{"formula": "Ag4Al4S5O3", "sg": "P1", "xc": "MACE-MPA-0 (machine-learned potential)", "formation enthalpy [eV per atom]": -1.22}
{"formula": "AgCaISe", "sg": "R-3m, #166", "xc": "PET-OMat-S+D3(BJ) (machine-learned potential)", "formation enthalpy [eV per atom]": -1.26}
{"formula": "AuBaO2", "sg": "C2/m, #12", "xc": "rVV10", "formation enthalpy [eV per atom]": -1.69}
{"formula": "BiCdIO2", "sg": "I4mm, #107", "xc": "GGA-PBEsol", "formation enthalpy [eV per atom]": -1.09}
{"formula": "AlPd2", "sg": "I4/mmm, #139", "case": "on the lattice of AlAu2", "xc": "HSE06", "lowest optical phonon frequency at Γ (imaginary shown as negative) [cm^-1]": 87.47}
{"formula": "AcBr2I", "sg": "Cmcm, #63", "xc": "r²SCAN", "lattice parameter a [Å]": 4.768, "unit-cell edge length b [Å]": 12.32, "lattice constant c [Å]": 9.509, "volumetric mass density [g/cm^3]": 6.111, "average nearest-neighbor distance [Å]": 3.246, "smallest first-neighbour distance of bromine [Å]": 3.187}
{"formula": "Al2Mo3V6Zn", "sg": "Immm, #71", "xc": "GGA-PBEsol", "V/N [A^3/atom]": 13.8}
{"formula": "hexagonal close-packed Ru", "case": "-1.5% uniaxial strain along [11-20]", "xc": "GFN1-xTB (tight binding)", "lowest optical phonon frequency at Γ (imaginary shown as negative) [cm^-1]": 155.3}
{"formula": "As7BGa5In", "sg": "R3m, #160", "xc": "PET-OMAD-S+D3(BJ) (machine-learned potential)", "C44 [GPa]": 30.18, "ν_H": 0.290, "H_V (empirical estimate) [GPa]": 5.362, "longitudinal wave velocity of the polycrystalline aggregate [km/s]": 4.663, "transverse sound velocity v_t of the polycrystalline aggregate [km/s]": 2.536, "elastic-constant Debye temperature T_D [K]": 303.1}
{"formula": "Cu2In3", "sg": "P-3m1, #164", "xc": "PET-OMat-S (machine-learned potential)", "C44 [GPa]": 11.99, "ν_H": 0.452, "longitudinal wave velocity of the polycrystalline aggregate [km/s]": 2.938, "transverse sound velocity v_t of the polycrystalline aggregate [km/s]": 0.870, "elastic-constant Debye temperature T_D [K]": 108.6}
{"formula": "Se2Si", "sg": "Ibam, #72", "case": "at 8 GPa", "experiment": "Se2Si (Ibam) at ambient pressure: volume = 28.25 Å³/atom (diffraction)", "xc": "HSE06+D3", "V/N [A^3/atom]": 21.5}
{"formula": "FGeLaN2", "sg": "Cmcm, #63", "case": "-2.4% uniaxial strain along [100], other dimensions held", "xc": "r²SCAN", "lowest optical phonon frequency at Γ (imaginary shown as negative) [cm^-1]": 54.72}
{"formula": "LaMg4Zn", "sg": "P4/mmm, #123", "xc": "r²SCAN+rVV10", "V/N [A^3/atom]": 23.0}
{"formula": "HfZrNiSi3", "sg": "Amm2", "case": "on the lattice of HfTiNiSi3", "xc": "r²SCAN", "calculated band-gap energy [eV]": 0.00}
{"formula": "AuGaSe2O8", "sg": "C2/m", "xc": "HSE06", "remark": "without LO-TO splitting", "highest Γ-point phonon frequency [cm^-1]": 980}
{"formula": "Al2CaO4", "sg": "P2_1/m, #11", "case": "+1.6% biaxial strain in the (001) plane", "xc": "r²SCAN", "remark": "without LO-TO splitting", "highest Γ-point phonon frequency [cm^-1]": 711}
{"formula": "HfO8Si2Sn", "sg": "I-4m2, #119", "xc": "GGA-PBEsol", "V/N [A^3/atom]": 10.7}
{"formula": "NbVRu2", "sg": "P4/mmm", "xc": "r²SCAN", "volumetric mass density [g/cm^3]": 9.826, "average nearest-neighbor distance [Å]": 2.672, "lattice parameter a [Å]": 4.238, "lattice constant c [Å]": 3.255, "⟨d⟩ from the Nb site to its 8 NNs [Å]": 2.672}
{"formula": "C3Si2Zr", "sg": "Imm2, #44", "xc": "SCAN+rVV10", "V/N [A^3/atom]": 12.1}
{"formula": "C5HfNb2Si2", "sg": "P3m1, #156", "xc": "r²SCAN", "volumetric mass density [g/cm^3]": 6.156, "average nearest-neighbor distance [Å]": 1.995, "lattice parameter a [Å]": 3.285, "lattice constant c [Å]": 13.87, "⟨d⟩ from the Hf site to its 4 NNs [Å]": 2.121}
{"formula": "GeLiP", "sg": "P3m1, #156", "xc": "LDA", "lowest optical phonon frequency at Γ (imaginary shown as negative) [cm^-1]": 142.8}
{"formula": "Al2CNTi2", "sg": "Imm2, #44", "xc": "HSE06", "near-Fermi-level density of states (DOS, window half-width ≈ 0.2 eV) [states/eV per atom]": 0.302}
{"formula": "HgMgO3Zn", "sg": "P2/m, #10", "case": "-2% uniaxial strain along [001]", "xc": "r²SCAN", "remark": "doubtful: two programs disagree under PBEsol", "smallest first-neighbour distance of mercury [Å]": 1.983, "d_max from Hg to its first coordination shell [Å]": 1.985}
{"formula": "ordered SrCaMgAs0.5P1.5", "sg": "Cm, #8", "xc": "r²SCAN", "electron effective mass m* [m_0]": 0.36}